Computed values

Mg2Zn3SSe4 (R3m) | r2SCAN | calculated widest gap near the Fermi level: 2.161 eV | calculated gap between filled and empty levels: 2.161 eV
Ru5Pt (P-6m2) | HSE06 (remark: doubtful: it includes the strain energy of another functional's geometry) | formation energy: 0.02 eV per atom
L12 Ni3Ge, As-on-Ge substitution, doped with 25% arsenic | r2SCAN (remark: doubtful: the average over energy may be far from the value at the Fermi level itself, and can even change the other way) | density of states within about 0.4 eV of the Fermi level: 0.614 states/eV per atom
Zr3CN (R3m, No. 160), Mo-on-Zr substitution (next to 3 N), 1-in-21 replacement | r2SCAN | density of states within about 0.4 eV of the Fermi level: 0.501 states/eV per atom
ilmenite-type CaSnO3 | LDA | calculated widest gap near the Fermi level: 3.082 eV | calculated gap between filled and empty levels: 3.082 eV; vs observed: band gap 4.4 eV (powder, optical absorption)
Sr2MgAu3Al4 (C222, No. 21), Pb-on-Al substitution (site 1 of 3), 1-in-12 replacement | r2SCAN | lattice constant a: 6.343 Å | lattice constant b: 6.355 Å | lattice constant c: 11.05 Å | mean distance from the doped site to its 4 nearest neighbours: 2.827 Å | change in volume per atom: 2.167 %
InVSe2 (P-6m2) | r2SCAN | formation energy: -0.67 eV per atom
BSiPN4 (R3, No. 146), neutral F interstitial, periodic cell with 49 atoms | HSE06 | calculated widest gap near the Fermi level: 5.523 eV | calculated gap between filled and empty levels: 0.000 eV
LaSc2Ga4 (Immm, No. 71), (010) surface, 8.3 Å thin film | r2SCAN | density of states within about 0.2 eV of the Fermi level: 0.840 states/eV per atom
KHSe3 (P-1) | r2SCAN | electron effective mass: 0.32 electron masses
ZrNiGe (Pnma, No. 62), (001) surface, 3.6 Å thin film | HISS | density of states within about 0.2 eV of the Fermi level: 0.543 states/eV per atom
L12 VPt3, Sc-on-Pt substitution, 1-in-24 replacement | HSE06 | density of states within about 0.4 eV of the Fermi level: 0.392 states/eV per atom | spin polarisation near the Fermi level: 27.48 % | net spin moment of the cell: 12.95 μB | largest spin moment on one atom: 1.918 μB
CaInF6, (001) film, about 13 Å thick, with Br for the outermost F | PBEsol | work function: 7.70 eV
HfPd2Ag (P4/mmm, No. 123), (110) surface, 12.0 Å thin film | PBEsol | density of states within about 0.2 eV of the Fermi level: 0.396 states/eV per atom
Au5Ag4In2 (Pbam, No. 55) | PBEsol | lattice constant a: 6.969 Å | lattice constant b: 18.64 Å | lattice constant c: 3.061 Å | density: 13.75 g/cm³ | mean distance to the nearest neighbour: 2.842 Å | shortest distance between two atoms: 2.834 Å
Ru2AlP (Cmcm, No. 63) | PET-MAD-S 1.6 (machine-learned potential) | formation energy: -0.68 eV per atom
MgPb3SnS5 (R3m, No. 160) | PBEsol (remark: without LO-TO splitting) | highest zone-center phonon: 275 cm⁻¹
SrMnRhGe2, (100)-cut slab, approximately 8 Å thick | r2SCAN | density of states within about 0.2 eV of the Fermi level: 0.518 states/eV per atom | spin polarisation near the Fermi level: 15.91 % | largest spin moment on one atom: 3.852 μB
ordered TiTa0.25Nb0.75Ru2 (R-3m, No. 166) | PBEsol | formation energy: -0.48 eV per atom
Sc2RhGa8 (P4/mmm, No. 123), neutral Sc vacancy defect, pure-element reservoirs, 33-atom supercell | r²SCAN+D3(BJ)-ATM | formation energy: 2.62 eV
CaGeO3 perovskite (Pnma, No. 62), Zn-on-Ca substitution, doped with 25% zinc | HSE06 | calculated widest gap near the Fermi level: 3.883 eV | calculated gap between filled and empty levels: 3.883 eV
KNdS2 (R-3m) | PBEsol | largest spin moment on one atom: 2.908 μB
InGa5As3Sb3 (Pmm2), neutral Sb vacancy (site 3 of 3), 24-atom cell | HSE06 | calculated gap between filled and empty levels: 0.000 eV
O3-NaTiS2 (R-3m, No. 166), (11-20) surface, 3.5 Å thin film | SevenNet-l3i5 (machine-learned potential) | surface energy: 0.34 J/m²